Simulation summary

PET-MAD-S 1.6 (machine-learned potential) run on ordered Ge1.5Sn0.5SiN4 in Pm, #6 finished: shear modulus (Hill average) = 80.97 GPa, Young's modulus (Hill average) = 209.3 GPa, highest zone-centre vibration of the computed cell = 974.4 cm⁻¹, energy of mixing from Ge3Si3N8 and Ge3Sn3N8 in the Pm structure = 48.73 meV/atom
SevenNet-0+D3(BJ) (machine-learned potential) run on ordered Ga0.75Al0.25As0.5Sb0.5 in P3m1, #156 finished: shear modulus (Hill average) = 19.03 GPa, Young's modulus (Hill average) = 51.18 GPa, elastic constant C11 = 79.26 GPa, elastic constant C12 = 42.83 GPa, elastic constant C13 = 36.81 GPa, elastic constant C33 = 105.4 GPa
SevenNet-l3i5 (machine-learned potential) run on Sc2SiGeO7 in Cm, #8 finished: shear modulus (Hill average) = 59.59 GPa, Young's modulus (Hill average) = 157.5 GPa, highest zone-centre vibration of the computed cell = 1038 cm⁻¹, energy of mixing from Sc2Si2O7 and Sc2Ge2O7 in the C2/m structure = 3.356 meV/atom, Poisson's ratio (Hill average) = 0.322, longitudinal speed of sound in a polycrystal = 7.819 km/s
PET-OMAD-S (machine-learned potential) run on ordered PdSi0.25Ge0.75 in Pm, #6 finished: shear modulus (Hill average) = 49.57 GPa, Young's modulus (Hill average) = 133.1 GPa, highest zone-centre vibration of the computed cell = 335.5 cm⁻¹, energy of mixing from PdGe and PdSi in the Pnma structure = 3.651 meV/atom, Poisson's ratio (Hill average) = 0.343, longitudinal speed of sound in a polycrystal = 4.796 km/s
PBE+D3(BJ) run on BiSbSeTe2 in R3m, #160 finished: shear modulus (Hill average) = 24.42 GPa, Young's modulus (Hill average) = 60.54 GPa, elastic constant C11 = 82.58 GPa, elastic constant C12 = 19.95 GPa, elastic constant C13 = 26.12 GPa, elastic constant C33 = 47.76 GPa
SevenNet-0 (machine-learned potential) run on PtAgCu3 in R3m finished: shear modulus (Hill average) = 39.21 GPa, Young's modulus (Hill average) = 107.7 GPa, elastic constant C11 = 234.5 GPa, elastic constant C12 = 135.0 GPa, elastic constant C13 = 91.15 GPa, elastic constant C33 = 193.3 GPa
MACE-MPA-0 (machine-learned potential) run on ordered AlTa0.5Nb0.5O4 in Cm, #8 finished: shear modulus (Hill average) = 73.48 GPa, Young's modulus (Hill average) = 192.3 GPa, highest zone-centre vibration of the computed cell = 888.4 cm⁻¹, energy of mixing from AlTaO4 and AlNbO4 in the C2/m structure = 0.917 meV/atom, Poisson's ratio (Hill average) = 0.308, longitudinal speed of sound in a polycrystal = 7.173 km/s
GFN1-xTB (tight binding) run on MoSi4C5 in R3m, #160 finished: shear modulus (Hill average) = 106.1 GPa, Young's modulus (Hill average) = 264.3 GPa, elastic constant C11 = 344.9 GPa, elastic constant C12 = 115.9 GPa, elastic constant C13 = 74.30 GPa, elastic constant C33 = 339.9 GPa
SevenNet-l3i5 (machine-learned potential) run on ordered Mg0.25Zn0.75F2 in Immm, #71 finished: shear modulus (Hill average) = 36.52 GPa, Young's modulus (Hill average) = 97.22 GPa, highest zone-centre vibration of the computed cell = 484.6 cm⁻¹, energy of mixing from MgF2 and ZnF2 in the P42/mnm structure = 2.859 meV/atom, Poisson's ratio (Hill average) = 0.331, longitudinal speed of sound in a polycrystal = 5.802 km/s
PET-OMat-S (machine-learned potential) run on NaInS2 in R-3m, #166 finished: shear modulus (Hill average) = 27.20 GPa, Young's modulus (Hill average) = 68.30 GPa, Poisson's ratio (Hill average) = 0.256, longitudinal speed of sound in a polycrystal = 4.622 km/s, transverse speed of sound in a polycrystal = 2.648 km/s, elastic Debye temperature = 314.4 K
SevenNet-0 (machine-learned potential) run on CrFeN2 in P3m1, #156 (remark: doubtful: it relaxed to a cell whose proportions differ from the given one's by over 8%) finished: shear modulus (Hill average) = 18.89 GPa, Young's modulus (Hill average) = 54.07 GPa, elastic constant C11 = 160.3 GPa, elastic constant C12 = 119.9 GPa, elastic constant C13 = 117.6 GPa, elastic constant C33 = 154.9 GPa
PBE+D3(BJ) run on MgCd2Cl6 in P-31m, #162 finished: shear modulus (Hill average) = 10.38 GPa, Young's modulus (Hill average) = 26.71 GPa, highest zone-centre vibration of the computed cell = 275.0 cm⁻¹, energy of mixing from MgCl2 and CdCl2 in the P-3m1 structure = 6.780 meV/atom, Poisson's ratio (Hill average) = 0.287
PBEsol run on SnSi3 in Fmm2 finished: shear modulus (Hill average) = 35.34 GPa, Young's modulus (Hill average) = 90.61 GPa, Poisson's ratio (Hill average) = 0.282, Vickers hardness (empirical estimate) = 5.336 GPa, longitudinal speed of sound in a polycrystal = 5.820 km/s, transverse speed of sound in a polycrystal = 3.207 km/s
MACE-MPA-0 (machine-learned potential) run on ordered CsCdI2.5Br0.5 in I4/mmm, #139 finished: shear modulus (Hill average) = 8.48 GPa, Young's modulus (Hill average) = 22.26 GPa, highest zone-centre vibration of the computed cell = 133.7 cm⁻¹, Poisson's ratio (Hill average) = 0.313, longitudinal speed of sound in a polycrystal = 2.586 km/s, transverse speed of sound in a polycrystal = 1.349 km/s
PBE+D3(BJ) run on ordered Al0.25Ga0.75Sb in P-43m, #215 finished: shear modulus (Hill average) = 30.23 GPa, Young's modulus (Hill average) = 75.99 GPa, energy of mixing from GaSb and AlSb in the F-43m structure = 2.601 meV/atom, Poisson's ratio (Hill average) = 0.257, Vickers hardness (empirical estimate) = 4.565 GPa, longitudinal speed of sound in a polycrystal = 4.217 km/s
PET-OMAD-S (machine-learned potential) run on Hf2Zr2CN3 in Cmmm finished: shear modulus (Hill average) = 150.8 GPa, Young's modulus (Hill average) = 374.2 GPa, highest zone-centre vibration of the computed cell = 623.3 cm⁻¹, energy of mixing from Hf4CN3 and Zr4CN3 in the Cmmm structure = -5.652 meV/atom
MACE-MPA-0+D3(BJ) (machine-learned potential) run on ordered In0.5Ga0.5S0.25Se0.75 in P3m1, #156 finished: shear modulus (Hill average) = 16.22 GPa, Young's modulus (Hill average) = 41.03 GPa, elastic constant C11 = 77.14 GPa, elastic constant C12 = 29.11 GPa, elastic constant C13 = 10.09 GPa, elastic constant C33 = 35.65 GPa
PET-OMAD-S (machine-learned potential) run on Ti2CuAl in Pmmm, #47 finished: shear modulus (Hill average) = 39.55 GPa, Young's modulus (Hill average) = 106.3 GPa
LDA run on Pt finished: shear modulus (Hill average) = 68.01 GPa, Young's modulus (Hill average) = 190.2 GPa, elastic constant C11 = 372.3 GPa, elastic constant C12 = 281.3 GPa, elastic constant C44 = 89.11 GPa, Poisson's ratio (Hill average) = 0.398; vs experiment: shear modulus = 61 GPa (fcc, commercial purity), Young's modulus = 172 GPa (fcc), C11 = 346.7 GPa (single crystal, 300 K), C12 = 251 GPa (cubic, single crystal, 298 K), C44 = 76.5 GPa (fcc), Poisson's ratio = 0.38 (polycrystal, 295 K)
PET-MAD-S 1.6+D3(BJ) (machine-learned potential) run on ordered CaSe0.75S0.25 in Pm-3m, #221 finished: shear modulus (Hill average) = 36.81 GPa, Young's modulus (Hill average) = 89.66 GPa, energy of mixing from CaS and CaSe in the Fm-3m structure = 11.14 meV/atom, Poisson's ratio (Hill average) = 0.218, longitudinal speed of sound in a polycrystal = 5.347 km/s, transverse speed of sound in a polycrystal = 3.212 km/s
PET-OMAD-S (machine-learned potential) run on ZrNbCN in P3m1, #156 finished: shear modulus (Hill average) = 144.4 GPa, Young's modulus (Hill average) = 363.6 GPa, elastic constant C11 = 459.3 GPa, elastic constant C12 = 158.6 GPa, elastic constant C13 = 128.5 GPa, elastic constant C33 = 509.6 GPa
PET-OMat-S (machine-learned potential) run on RhCu2Ag in P2/m, #10 finished: shear modulus (Hill average) = 47.94 GPa, Young's modulus (Hill average) = 129.6 GPa, highest zone-centre vibration of the computed cell = 241.8 cm⁻¹, energy of mixing from RhCu3 and RhAg3 in the Cmmm structure = 80.16 meV/atom, Poisson's ratio (Hill average) = 0.352, longitudinal speed of sound in a polycrystal = 4.574 km/s
SevenNet-0 (machine-learned potential) run on SrBaPbF6 in P3m1, #156 finished: shear modulus (Hill average) = 26.29 GPa, Young's modulus (Hill average) = 69.15 GPa, highest zone-centre vibration of the computed cell = 316.0 cm⁻¹, energy of mixing from SrBa2F6 and SrPb2F6 in the P-3m1 structure = 2.793 meV/atom, Poisson's ratio (Hill average) = 0.315, longitudinal speed of sound in a polycrystal = 4.225 km/s
PET-OMat-S (machine-learned potential) run on CoNi2 in C2/m, #12 finished: shear modulus (Hill average) = 96.52 GPa, Young's modulus (Hill average) = 247.4 GPa, Poisson's ratio (Hill average) = 0.282, longitudinal speed of sound in a polycrystal = 5.923 km/s, transverse speed of sound in a polycrystal = 3.266 km/s, elastic Debye temperature = 490.4 K
PET-MAD-S 1.6 (machine-learned potential) run on SrCa3Mg8 in P3m1 finished: shear modulus (Hill average) = 18.39 GPa, Young's modulus (Hill average) = 45.12 GPa, highest zone-centre vibration of the computed cell = 264.7 cm⁻¹, energy of mixing from SrMg2 and CaMg2 in the P63/mmc structure = 1.799 meV/atom, Poisson's ratio (Hill average) = 0.227, longitudinal speed of sound in a polycrystal = 5.253 km/s
PET-MAD-S 1.6 (machine-learned potential) run on ordered Mg0.25Cd0.25Zn0.125Hg0.375Te in Cm, #8 finished: shear modulus (Hill average) = 13.58 GPa, Young's modulus (Hill average) = 36.53 GPa, highest zone-centre vibration of the computed cell = 260.4 cm⁻¹, energy of mixing from MgCdHg2Te4 and MgCdZn2Te4 in the Pmm2 structure = 1.272 meV/atom, Poisson's ratio (Hill average) = 0.345, longitudinal speed of sound in a polycrystal = 3.094 km/s
MEAM (force field) run on Fe3Co2Ni7 in P2/m, #10 finished: shear modulus (Hill average) = 91.99 GPa, Young's modulus (Hill average) = 238.3 GPa, highest zone-centre vibration of the computed cell = 304.1 cm⁻¹, Poisson's ratio (Hill average) = 0.295, longitudinal speed of sound in a polycrystal = 6.083 km/s, transverse speed of sound in a polycrystal = 3.277 km/s
GFN1-xTB (tight binding) run on Ga3Al4P2As5 in Cm, #8 finished: shear modulus (Hill average) = 31.77 GPa, Young's modulus (Hill average) = 81.87 GPa, Poisson's ratio (Hill average) = 0.288, Vickers hardness (empirical estimate) = 4.798 GPa
MACE-MPA-0 (machine-learned potential) run on Ca4CdO5 in Immm finished: shear modulus (Hill average) = 66.21 GPa, Young's modulus (Hill average) = 164.5 GPa, highest zone-centre vibration of the computed cell = 481.5 cm⁻¹, Poisson's ratio (Hill average) = 0.242, longitudinal speed of sound in a polycrystal = 6.813 km/s, transverse speed of sound in a polycrystal = 3.975 km/s
PBEsol run on Hg2Zn4Se5Te in P3m1 finished: shear modulus (Hill average) = 19.60 GPa, Young's modulus (Hill average) = 52.58 GPa, elastic constant C11 = 78.78 GPa, elastic constant C12 = 42.69 GPa, elastic constant C13 = 37.52 GPa
MACE-MPA-0 (machine-learned potential) run on ordered Sc0.25In0.5Al0.25N in Pmmm, #47 finished: shear modulus (Hill average) = 107.1 GPa, Young's modulus (Hill average) = 270.9 GPa, highest zone-centre vibration of the computed cell = 587.5 cm⁻¹
MACE-MPA-0 (machine-learned potential) run on rock-salt YSb finished: shear modulus (Hill average) = 35.31 GPa, Young's modulus (Hill average) = 88.09 GPa, elastic constant C11 = 138.0 GPa, elastic constant C12 = 18.18 GPa, elastic constant C44 = 24.41 GPa, Poisson's ratio (Hill average) = 0.247